Calculated properties

tetragonal La₁₆Cu₁₅HgO₁₅S₁₆F (I4̄) by HSE06 → magnetization M 0.00 Bohr magnetons per atom
Ca4ZnO5 (I4/m) by a learned potential, which relaxed it where DFT didn't → MLIP-optimized volume 12.88 Å³ per atom, formation energy (MLIP relaxation, no DFT) -2.932 eV atom⁻¹, ML-predicted energy above hull at the ML-relaxed geometry 65 meV per atom
HF with trifluoroacetic acid, 120 °C, 15000 Pa by B3LYP-D3(BJ) (remark: the pressure is the additive's, beside 1,000 Pa of HF) → saddle-point energy with the helper on the nitride surface -0.45 eV
trigonal Ni₂In₂Ga (0001) (P3̄m1), nonmagnetic calculation by r2SCAN → electron work function 4.11 eV
nickeline (NiAs) (P63/mmc) by r2SCAN → ΔE_f -0.29 eV atom⁻¹; vs experiment: formation enthalpy -72 kJ/mol, or -0.373 eV/atom (hexagonal, 298 K)
WS₂ doped to 10^20.5 cm⁻³ with niobium, grown at 850 °C in 10^−3 bar of hydrogen with the anion chemical potential a fraction 0.6 of the way from the anion-poor to the anion-rich limit, and subsequently annealed at 775 °C by our DFT code (r2SCAN) (remark: hydrogen from H2 or its compound with the anion, whichever gives it the lower chemical potential) → log10 p (cm^-3) 20.50, log10 of the solubility limit in cm⁻³ 20.57, supersaturation of the dopant -0.0457 eV
monoclinic Na₅C₂H₃Cl₅ (P2/m), nonmagnetic calculation by r2SCAN → theoretical E_g 5.40 eV
tetragonal La₂Si (I4/mcm) by PBE → average volume per atom 30.0 Å³ per atom
Ta-doped Ru Σ7(213̄0) GB by our DFT code (PBE) → separation work 5.17 J/m2, grain-boundary segregation energy E_seg -1.12 eV per solute, solute embrittlement potency (EP) -0.391 eV per solute, segregation energy of the most weakly bound segregant -1.12 eV
sodium-doped SnS with a dopant concentration of 10^18.6 cm⁻³, grown at 300 °C and anion share 0.9 by VASP (PBEsol with hybrid band edges) (remark: an upper limit) → log10 of the compensating charge concentration in cm⁻³ 12
rhombohedral CsTh₂ZrAs₄ (0001) (R3̄m), another cut of the same face by r2SCAN → surface energy per unit area 0.81 J/m2
Zn2In2S5 (R3m) by r2SCAN+rVV10 → ΔE_f -0.79 eV atom⁻¹
TiN on 2.6 nm HfO2 and 0.4 nm SiO2, cap plane with 1 Y, oxygen plane with 2 N by PBEsol rigid separation → separation work 7.31 J/m2
B2 ScPt (1 1 1) (Pm3̄m) by r2SCAN+rVV10 → surface energy per unit area 1.71 J/m2
rhombohedral TlInF₆ (R3̄) by r2SCAN+rVV10 → electron effective mass 0.53 m₀
tetragonal BaCu₂O₂ (I4₁/amd) by r2SCAN → average volume per atom 16.5 Å³ per atom; vs experiment: volume 16.48 Å³/atom (diffraction)